Calculated properties

According to rev-vdW-DF2, a 2D sheet of MnBi2P2I2 (R-3m, rhombohedral) (1 layer) has a work function Φ of 4.9 eV. At the PBE level, the GaAlP2(11-20) surface (P3m1, trigonal) (7.6 Å film) shows an E_vac − E_CBM of 4.0 eV. At the PBE+D3(BJ) level, AgScBr4 (R-3m, rhombohedral) shows an a of 3.821 Å and a lattice constant c of 36.39 Å. According to PW91, HfZrI8 (P2) (remark: doubtful: it includes the strain energy of another functional's geometry) has a ΔE_mix vs. P2/c HfI4 and P2/c ZrI4 of -0.145 meV/atom. According to PBEsol, a 2D sheet of InSb3Se4Te2 has an a of 4.078 Å, a unit-cell edge length b of 7.029 Å, an average nearest-neighbour interatomic distance of 2.819 Å, a geometric thickness (center to center of the outermost atoms) of 7.058 Å and a mean interatomic distance between tellurium and its 6 nearest neighbouring atoms of 3.110 Å. According to PBEsol, the (11-20) surface of Co2Al (P-3m1) (7.9 Å film) has an average nearest-neighbour interatomic distance of 2.374 Å, an extent of the slab's atomic coordinates along the surface normal of 6.213 Å and a closest atom–atom distance of 2.335 Å. At the PBEsol level, In4GaP5 (R3m, rhombohedral) (remark: without LO-TO splitting) shows a highest optical phonon frequency at Γ of 357 cm^-1. In the lab, GeS (Pnma) shows an electron affinity of 4.11 eV (photoemission ionisation energy minus band gap). At the LDA level, a 2D sheet of α-GeS (4 layers) shows an E_vac − E_CBM of 3.9 eV. At the LDA level, the (110) surface of Ni2GeSi (Pmm2) (4.5 Å film) shows a density of states within about 0.2 eV of the Fermi energy of 0.411 states/eV per atom. At the PET-OMat-S (machine-learned potential) level, the Pt2Si(100) surface (I4/mmm, tetragonal) (9.9 Å film) shows a surface formation energy of 1.5 J m⁻². According to PBE, WGeSi (I4mm, tetragonal) has a density of states within about 0.2 eV of the Fermi energy of 0.161 states/eV per atom and an average Fermi velocity of 4.922 10⁵ m/s. At the PET-OMAD-S (machine-learned potential) level, Pb4CdTe5 (I4/m, tetragonal) (remark: without LO-TO splitting) shows a highest optical phonon frequency at Γ of 108 cm^-1. At the r²SCAN level, the B20 CoSi(001) surface (8.8 Å film) shows an average nearest-neighbour interatomic distance of 2.290 Å, an extent of the slab's atomic coordinates along the surface normal of 7.281 Å and a closest atom–atom distance of 2.269 Å. At the r2SCAN+rVV10 level, Sn2S2SeTe (P3m1, trigonal) (under +1% of biaxial strain in the (0001) plane (on the ordered crystal's own axes)) shows a density of states within about 0.4 eV of the Fermi energy of 0.202 states/eV per atom. According to PBEsol, a P-for-Si substitution (next to 4 Si) in Si3C (P-4m2, tetragonal) (under +1.2% of biaxial strain in the (001) plane, 3.33% P) has an a of 3.454 Å, a lattice constant c of 4.939 Å, an avg. dopant–NN distance (4 neighbors) of 2.260 Å and a lattice volume change on a per-atom basis of -0.618 %. According to SevenNet-0 (machine-learned potential), Ag2In2SeS3 (C2, monoclinic) has a bulk modulus of 47 GPa. At the HSE06 level, a 2D sheet of SnZrS4 shows a calculated bandgap of 1.1 eV. At the PBE+D3 level, a neutral O vacancy (3-fold site) in InCu7O4 (P2/m) (24-atom cell, from the pure elements) (remark: doubtful: it includes the strain energy of another functional's geometry) shows a formation energy E_f of 2.3 eV. At the r²SCAN level, TaV3O8 (C2/m, monoclinic) (remark: doubtful: it includes the strain energy of another functional's geometry) shows a formation energy per atom of -2.8 eV atom⁻¹. At the PBE level, SnPbSi4Ge6 (C222) (remark: doubtful: it includes the strain energy of another functional's geometry) shows a ΔE_mix vs. I-4m2 SnSi2Ge3 and I-4m2 PbSi2Ge3 of 1.473 meV/atom. According to PET-OMAD-S (machine-learned potential), the rocksalt CdSe(110) surface (12.0 Å film) has a surface formation energy of 0.6 J m⁻². At the PBEsol level, Al3P2As (C222, orthorhombic) shows a calculated widest band gap in the vicinity of the Fermi level of 1.216 eV and a calculated E_LUMO − E_HOMO of 1.216 eV. According to PBE, a Fe-for-Pt substitution in BaPtSi (P213, cubic) (1 in 8) has an a of 6.697 Å, an avg. dopant–NN distance (3 neighbors) of 2.346 Å and a lattice volume change on a per-atom basis of -0.417 %. At the HSE06 level, the (11-20) surface of Li5Cl3Br2 (R-3m) (3.6 Å film) shows a calculated direct band gap of 5.928 eV.